Simulation summary

| formula | space group | case | functional | remark | V/N [Å³ per atom] | expt. |
|---|---|---|---|---|---|---|
| Zr2Sn2PtS10 | P-3m1 | at 1.5 GPa | HSE06+D3(BJ) | - | 20.0 | - |
| CaCdCu₄ | F4̄3m | - | r²SCAN | - | 15.4 | - |
| Hg₃SeTe₂ | I4̄m2 | - | PET-MAD-S 1.6+D3(BJ) (machine-learned potential) | - | 32.9 | - |
| CoCuNiSn₂ | P3m1 | +2% biaxial strain in the (11-20) plane | optB86b-vdW | - | 16.1 | - |
| CoGeY | P4/nmm | - | r2SCAN+rVV10 | - | 17.8 | - |
| ordered K₀.₅Li₂.₅Bi | P3m1 | - | PBEsol+D3(BJ) | - | 23.4 | - |
| Al₄Cu₂Ni | I4/mmm | - | PBEsol | - | 13.8 | - |
| Al₃Hf₂Ti₂ | P6/mmm | - | BLYP | - | 18.7 | - |
| Cd₃Mg₂SSe₄ | R3m | +0.75% biaxial strain in the (0001) plane | PET-MAD-S 1.6 (machine-learned potential) | - | 27.3 | - |
| Ga₃GeIr₄ | P4/mmm | - | PET-OMat-S (machine-learned potential) | - | 14.5 | - |
| Sb₄Si₃ | Fd3̄m | - | r²SCAN | - | 26.2 | - |
| AlO₄W | C2/m | -2% biaxial strain in the (001) plane | PBEsol | - | 9.7 | unstrained AlO4W (C2/m): volume 9.78 Å³/atom (diffraction) |
| Cd₃HgSe₃Te | Cm | - | PET-MAD-S 1.6 (machine-learned potential) | - | 30.6 | - |
| CdCu₂S₄Ti | I4̄2m | -1% uniaxial strain along [100] | PET-OMat-S (machine-learned potential) | - | 20.5 | - |
| Al2InBNP3 | Cm | - | HSE06 | - | 16.6 | - |
| α-tin | Fd3̄m | +2% biaxial strain in the (111) plane | r²SCAN | - | 36.4 | unstrained Sn (Fd-3m): volume 34.19 Å³/atom (diffraction) |
| AsIn₄P₂Sb | I4̄ | - | AM05 | - | 28.4 | - |
| GaMn₆Si₃Sn₂ | Cmmm | at 16 GPa | MACE-MPA-0 (machine-learned potential) | doubtful: it relaxed to a cell whose proportions differ from the given one's by over 8% | 12.2 | - |
| LaTe2 | C2/m | -0.75% uniaxial strain along [100] | PBEsol | - | 35.6 | unstrained LaTe2 (P4/nmm): volume 31.74 Å³/atom (diffraction) |
| CoCu₅ | P4/mmm | - | PBEsol | - | 11.2 | - |
| GaInLi₂Se₄ | I4̄ | at 6 GPa | SCAN+rVV10 | - | 21.6 | - |
| AlMo₂ | P3̄m1 | - | MS2 | - | 15.2 | - |
| VNi | Cmmm | - | HISS | doubtful: it relaxed to a cell whose proportions differ from the given one's by over 8% | 11.6 | - |
| ordered AlAs₀.₅Sb₀.₅ | I4̄2d | - | PBEsol | - | 25.8 | - |